Calculated properties

| formula | space group | system | theory | remark | result | experiment |
|---|---|---|---|---|---|---|
| 4H-GaN | P63mc | - | HSE | - | lattice thermal conductivity κ_a at 300 K (Boltzmann transport, HSE06 hybrid functional) 186.25 W/m·K; κ_L along b at 300 K (BTE, HSE06) 186.25 W/m·K; lattice thermal conductivity along the c axis at 300 K (BTE, HSE06) 163.02 W/m·K; Λ at κ_cum/κ_L = 0.5 (HSE06 phonon BTE, 300 K) 281.8 nm; average lattice thermal conductivity without isotope scattering at 300 K from the Boltzmann transport equation using HSE06 245.87 W/m·K; four-phonon scattering fraction for heat-carrying phonons at 300 K (BTE, HSE06) 5.1 % | GaN (wurtzite, P63mc): thermal conductivity 215 W/(m K) (in the basal plane, low defect density, natural isotopes), thermal conductivity 225 W/(m K) (along c, low defect density, natural isotopes) |
| Sc2Hf5N8 | Immm | - | r²SCAN | - | lowest plasma energy ħω_p over all polarisations 5.06 eV; principal plasma energy ratio ħω_p,mid/ħω_p,max 1; solar absorptance of a flat surface 51 %; visible light transmittance of a film 10 nm thick 85 %; quasi-static Q_LSPR (−ε_1/ε_2) at 633 nm 0.00; 633 nm reflectivity 15 % | - |
| CsGeH3(10-1) | P2_1/m | - | r2SCAN+rVV10 | - | surface energy γ 0.2 J/m2 | - |
| luzonite-type In0.25Ga0.75As | - | - | r²SCAN | - | magnetization M 0.0 μ_B/atom | - |
| ordered Sr0.5Ca1.5Cd | P6/mmm | - | r²SCAN | - | D_calc 3.10 g/cm3; energy above the convex hull of competing phases 116 meV/atom; cohesive energy per atom 1.84 eV/atom; density of states at the Fermi level 0.79 per eV per atom | - |
| Zr3Co3CuSnBi2(010) | Imm2 | nonmagnetic calculation | r2SCAN+rVV10 | - | surface energy γ 1.8 J/m2 | - |
| Al2S3 | Cc | - | DD-RSH-CAM | - | computed band gap 4.8 eV | Al2S3 (α, P61): band gap 4.1 eV (300 K) |
| Bi2O3 | Fd-3m | - | r²SCAN | - | mean atomic volume 18 Å3/atom | Bi2O3 (P-421c): volume 16.88 Å³/atom (diffraction) |
| Sc5CN4 | I4/m | - | r²SCAN | - | elastic shear modulus 139 GPa; Young's modulus 338 GPa | - |
| Ga | R-3m | no spin | r²SCAN | - | mean atomic volume 22 Å3/atom | Ga (Cmcm): volume 18.63 Å³/atom (220 K, diffraction) |
| CaGe2As2 | R-3m | - | HSE06+D3 | - | computed band gap 0.0 eV | - |
| Ba3Al2O5Te | P2_13 | - | r²SCAN | - | magnetization M 0.0 μ_B/atom | - |
| RhAsSe | P2_13 | carriers: holes, per-atom: 0.1 | r²SCAN | - | r2SCAN T_c for p-type doping of 0.1 holes per atom 7.5 K; r2SCAN-based critical temperature for superconductivity in anisotropic theory under p-type doping of 0.1 holes per atom 7.8 K; r2SCAN electron-phonon coupling constant λ at a doping of 0.1 holes per atom 0.70; r2SCAN logarithmically averaged phonon energy ħω_log at a doping of 0.1 holes per atom 19.0 meV | - |
| InF3 | R-3c | - | r²SCAN | or more | smallest vertical gap to the next band up among states near the conduction band edge 5.00 eV; splitting between the lowest and next conduction bands at the conduction band minimum 5.00 eV | - |
| LiSrB2 | I4/mmm | (101) surface | r2SCAN+rVV10 | - | surface energy γ 0.4 J/m2 | - |
| LiGaGe2N4 | Pc | - | Boltzmann equation in r2SCAN | - | coherence fraction κ_C/(κ_P + κ_C) at 300 K from r2SCAN BTE calculations 0.21 %; max/min LTC anisotropy at 300 K (DFT-r2SCAN + BTE) 1.12; 300 K lattice thermal conductivity (LTC) in the lowest-κ direction from r2SCAN Boltzmann transport calculations 61.65 W/m·K; average phonon linewidth-to-frequency ratio at 300 K from the Boltzmann transport equation with r2SCAN 0.34 %; mean phonon thermal conductivity at 300 K calculated with the r2SCAN functional 64.5 W/m·K | - |
| SiTeS | I2_12_12_1 | temperature: 300, mass of: Te, mass: 32.1 | Boltzmann equation in r2SCAN+rVV10, with Te's mass set to 32.1 | - | Tr(κ_ph)/3 at T = 300 K from the phonon Boltzmann equation at the r2SCAN level, with one atomic species assigned a different mass 6.25 W/m·K; lattice thermal conductivity along the most conductive direction at 300 K (BTE, r2SCAN, atomic mass of one element changed) 7.17 W/m·K; lattice thermal conductivity along the least conductive direction at 300 K (BTE, r2SCAN, one element's atomic mass modified) 5.22 W/m·K; κ_lat anisotropy ratio (max/min) at 300 K from the r2SCAN phonon BTE with mass substitution on a single element 1.37; isotopically pure average lattice thermal conductivity at 300 K (r2SCAN, BTE, one element's mass changed) 6.36 W/m·K; mean relative phonon linewidth at 300 K (BTE, r2SCAN, one element's mass changed) 0.82 % | - |
| Ba3SiO | P6_3/m | - | HSEsol | - | ΔE_f -1.3 eV/atom | - |
| WP | P-6m2 | spin-orbit: if heavy | the bands' velocities (r2SCAN, with PBEsol's spin-orbit correction) | - | r2SCAN plasma energy including any spin-orbit correction 5.94 eV | - |
| SrIr2P2 | P3_221 | - | r²SCAN | - | ΔE_f -1.0 eV/atom | - |
| MgGaAl2(111) | P4/mmm | - | r2SCAN+rVV10 | - | surface energy γ 0.9 J/m2 | - |
| zinc-blende RuC | - | - | G0W0 with the Wannier-Mott model (from r2SCAN) | estimated for the indirect exciton, with the direct one at 1.13 eV, and with the binding by the Wannier-Mott model | computed optical band gap (G0W0-BSE) 0.77 eV | - |
| Ba5Co2N4 | P4/ncc | - | r²SCAN | - | ΔE_f -0.6 eV/atom | - |
| half-Heusler HfCoAs | - | gap: G0W0, wavelength: 365, period: 100, width: 30, height: 150 | r2SCAN with the gap of G0W0 from r2SCAN, with independent particles | - | refractive index n of the film at 365 nm 4.33; imaginary part of the film's refractive index at 365 nm 2.22 | - |